DFT results

compound & space group & case & method & remark & calculated bandgap [eV] & experimental value \\
\hline
AgMgSc$_4$ & P4/mmm & - & DFT-LDA & doubtful: it relaxed to a cell whose proportions differ from the given one's by over 8% & 0.0 & - \\
PbHfO$_4$ & P$\bar{4}$2$_1$m & same cell size and shape as HfSnO$_4$ & r2SCAN0 & - & 4.3 & - \\
Zn$_2$OS & I$\bar{4}$2d & -3.6% biaxial strain in (100), no Poisson relaxation & HSE06 hybrid DFT & - & 2.8 & ZnO0.5S0.5 (alloy): band gap = 2.6 eV (films by pulsed laser deposition and ALD) \\
MoP & P$\bar{6}$m2 & - & vdW-DF-C09 & - & 0.0 & band gap = 0 eV (a metal, no gap) \\
Bi$_4$In$_4$HgSe & R3m & - & HISS & - & 0.0 & - \\
Al$_5$P$_3$BiSb & R3m & - & HISS & - & 0.4 & - \\
In$_2$BP$_3$ & I$\bar{4}$m2 & - & HSE06 hybrid DFT & - & 1.1 & - \\
fluorite CdF$_2$ & - & - & HISS & - & 6.4 & band gap = 7.8 eV (an indirect gap, at an unstated temperature) \\
BeCuAlSe3 & Cm & - & PBE0 & - & 3.1 & - \\
tetragonal rutile SnO$_2$ & - & - & WC & - & 0.9 & band gap = 3.54 eV (rutile, 298 K, direct) \\
HgCsRbTe & F$\bar{4}$3m & - & DFT (PBEsol) & - & 1.8 & - \\
Ba2Ca2Ag4As3P & Cm & - & optB88-vdW & - & 0.0 & - \\
TaCsO$_3$ & Cmmm & - & DFT (PBEsol) & - & 2.0 & - \\
AlBAs2 & R3m & - & HSE06 hybrid DFT & - & 1.2 & - \\
Pd$_4$Nb & I4/m & - & LDA (VWN) & - & 0.0 & - \\
BiInRb$_2$I$_6$ & R3 & - & DSH & - & 1.3 & - \\